r2SCAN+rVV10 predicts that InSbSe3 in R3m has a net magnetic moment of 0.00 μB per atom.
r2SCAN gives the (0001) surface of Li2S in P-3m1 (remark: perhaps lowered by a distortion) a surface energy of 0.94 J/m².
r2SCAN+rVV10 gives Ni(SH)Br in Pmn21, no. 31 a density of 4.52 g/cm³, an energy above competing phases of -8 meV/atom and a cohesive energy of 3.41 eV/atom.
r2SCAN+rVV10 gives GeSiS in P63/mmc a net magnetic moment of 0.00 μB per atom.
r2SCAN+D4 predicts that Bi4As2Te3 in P-3m1, no. 164 has a density of 7.95 g/cm³, an energy above competing phases of 49 meV/atom and a states at Fermi level of 0.06 per eV per atom.
r2SCAN+U predicts that ferrous oxide in Immm, no. 71 (remark: the magnetic order is undecided) has a largest atomic moment of 3.45 μB and a magnetisation of 0.00 T. As measured, FeO (Fm-3m) has an ordered moment of 4.03 μB (for Fe, for the composition Fe₀.₉₉O, at 8 K, by neutron diffraction, on a powder).
r2SCAN+rVV10 gives MgNi5As4 in Amm2 a volume of 13.9 Å³ per atom.
r2SCAN predicts that Ba2HfOS3 in P4/nmm, no. 129 has a formation energy of -2.41 eV per atom.
r2SCAN+U gives titanium technetium oxide (Ti2TcO6) in P-421m, no. 113 a density of 5.01 g/cm³ and an energy above competing phases of 7 meV/atom.
r2SCAN+U+rVV10 predicts that CrC3O6 in C2/c has a largest atomic moment of 2.44 μB, a magnetisation of 0.00 T and a lead of parallel spins over the best other order of -11 meV per magnetic atom.
HSE06 predicts that TiGe2N4 in Imma, no. 74 has a calculated band gap of 1.00 eV.
r2SCAN+U gives CaLa3Mn2TiNbO12 in P1, no. 1 a shear modulus of 68 GPa and a Young's modulus of 178 GPa.
r2SCAN gives zinc manganese vanadium nitride (Zn2MnVN4) in I-42m, no. 121 a calculated band gap of 0.00 eV.
r2SCAN gives the Pu-Cu-Hg compound PuCuHg in P4/mmm, no. 123 a formation energy of -0.07 eV per atom.
r2SCAN gives yttrium cobalt titanium nitride (Y2CoTi2N5) in C2/m, no. 12 a formation energy of -1.47 eV per atom.
r2SCAN+rVV10 predicts that Ni3Te5 in P63/mmc has a density of 7.84 g/cm³, a cohesive energy of 3.63 eV/atom and a states at Fermi level of 0.468 per eV per atom.
HSE06 predicts that Li8Mn3Si4O15 in Cm has a volume of 10.6 Å³ per atom.
r2SCAN+rVV10 predicts that Mo2SiO7 in P2, no. 3 (remark: the magnetic order is undecided) has a largest atomic moment of 0.47 μB, a magnetisation of 0.03 T, a size of the spin polarisation at Fermi level of 41 % and a lead of parallel spins over the best other order of 2 meV per magnetic atom.
r2SCAN+U predicts that AlVBO5 in P21/c, no. 14 has a formation energy of -2.79 eV per atom.
r2SCAN+rVV10 predicts that chromium indium arsenide (Cr2InAs3) in Pmn21, no. 31 has a volume of 20.1 Å³ per atom.
r2SCAN gives zirconium carbide (Zr4C3) in C2/c, no. 15 a density of 6.33 g/cm³, an energy above competing phases of -6 meV/atom, a cohesive energy of 7.45 eV/atom and a states at Fermi level of 0.27 per eV per atom.
r2SCAN gives magnesium indium oxide (Mg4In2O7) in P-1, no. 2 a net magnetic moment of 0.00 μB per atom.
r2SCAN predicts that calcium zinc uranium oxide (CaZnUO5) in Pmmn, no. 59 has a net magnetic moment of 0.00 μB per atom.
r2SCAN gives CaMn3Pd2 in P6/mmm a volume of 18.5 Å³ per atom.
r2SCAN predicts that niobium(III) fluoride in Ibam, no. 72 has a density of 3.58 g/cm³ and a cohesive energy of 5.22 eV/atom. When NbF3 (Pm-3m) is measured, the density is 4.02 g/cm³.
r2SCAN gives vanadium chromium germanide (VCrGe2) in Pnma, no. 62 a density of 6.61 g/cm³, an energy above competing phases of 48 meV/atom, a cohesive energy of 4.11 eV/atom and a states at Fermi level of 0.38 per eV per atom.
r2SCAN gives the (103) facet of manganese aluminum oxide (Mn2Al2O7) in P2/m, no. 10 a surface energy of 1.27 J/m².
r2SCAN gives scandium molybdenum nitride (Sc4MoN4) in P4mm, no. 99 a volume of 11.9 Å³ per atom.
r2SCAN predicts that barium ruthenium oxide (Ba2RuO6) in P-1, no. 2 has a volume of 16.5 Å³ per atom.
r2SCAN gives manganese scandium titanium sulfide (MnScTiS4) in Imma, no. 74 (remark: the magnetic order is undecided) a largest atomic moment of 4.12 μB, a magnetisation of 0.33 T, a size of the spin polarisation at Fermi level of 100 % and a lead of parallel spins over the best other order of -19 meV per magnetic atom.
r2SCAN predicts that ordered Sr0.5Ca0.5NdCo2 in P3m1, no. 156 has a shear modulus of 18 GPa and a Young's modulus of 48 GPa.
r2SCAN+rVV10 predicts that Cu2Fe2WS5 in P-1 has a net magnetic moment of 0.01 μB per atom.